DFT results

C2H12Ga2N2 in P21/c, #14, at 8 gigapascals
functional: TM
computed direct gap E_g,dir: 4.472 eV

Ta3Pd2 in I4/mmm, #139, ε_biax = +1.5% in the (100) plane
functional: LAK
electronic density of states near the Fermi level (within about 0.2 eV): 0.656 states/eV per atom

Ba2CuOsO6 in I4/m, #87, ε_biax = -3% in the (001) plane
functional: DFT (PBEsol)
atomic volume: 13.2 A^3/atom

BaSbO3 in C2/m, #12, [001] axis strained uniaxially by +1.5%
functional: mTASK
computed direct gap E_g,dir: 2.397 eV
experiment: unstrained BaSbO3 (breathing-distorted cubic perovskite, Fm-3m): smallest direct gap 2.54 eV (powder, 300 K, diffuse reflectance spectroscopy)

PbHg2Zn3Se6 in Pmm2
functional: HSE06 hybrid DFT
lowest photon energy hν with α ≥ 10 μm⁻¹: 2.323 eV
optical reflectance for 589 nm light: 26.02 %
n at 589 nm: 3.045
k at 589 nm: 0.316
n at 193 nm: 2.258
k at 193 nm: 1.669

HfNbN in P4/nmm, #129
functional: PET-OMat-S (machine-learned potential)
remark: without LO-TO splitting
top zone-centre optical mode: 525 cm^-1

SnSi4 in I-4m2, #119, (001) biaxial strain, ε_∥ = +2%, ε_⊥ = 0
functional: GFN1-xTB (tight binding)
energy relative to the unstrained structure: 9.716 meV/atom
average in-plane stress (σ_xx + σ_yy)/2 (tensile > 0): 3.117 GPa

SnGaCl5 in Immm, #71
functional: SevenNet-l3i5 (machine-learned potential)
remark: without LO-TO splitting
top zone-centre optical mode: 254 cm^-1

LaGdNi4Ga2 in P-6m2, #187, at 12 gigapascals
functional: r2SCAN meta-GGA
computed E_g: 0.00 eV

monoclinic Y2O3 in C2/m
functional: DD-RSH-CAM
computed E_g: 6.86 eV
experiment: Y2O3 (Ia-3): band gap 5.6 eV (approximate)

In2Sb2B3N7 in Imm2
functional: PET-OMat-S (machine-learned potential)
atomic volume: 11.6 A^3/atom

MgPb3SnTe5 in R3m, #160, R3m-ordered, unlike-pair fraction 7%
functional: DFT (PBEsol)
atomic volume: 31.5 A^3/atom

rock-salt aluminum nitride
functional: SCAN+rVV10
hole effective mass m_h* harmonically averaged over directions: 0.555 m₀

TiMnPd6 in P4/mmm, #123
functional: r2SCAN meta-GGA
unit-cell parameter a: 3.900 Å
lattice constant c: 7.823 Å
ρ_calc: 10.35 g/cm3
nearest-neighbor distance averaged over all atoms: 2.742 Å

Pb4CdSnS6 in P2/m, #10
functional: HSE12s
atomic volume: 25.1 A^3/atom

V4Se7S in P3m1, #156, non-spin-polarized
functional: r2SCAN+D3(BJ)
unit-cell parameter a: 6.611 Å
lattice constant c: 6.147 Å
ρ_calc: 5.628 g/cm3
nearest-neighbor distance averaged over all atoms: 2.417 Å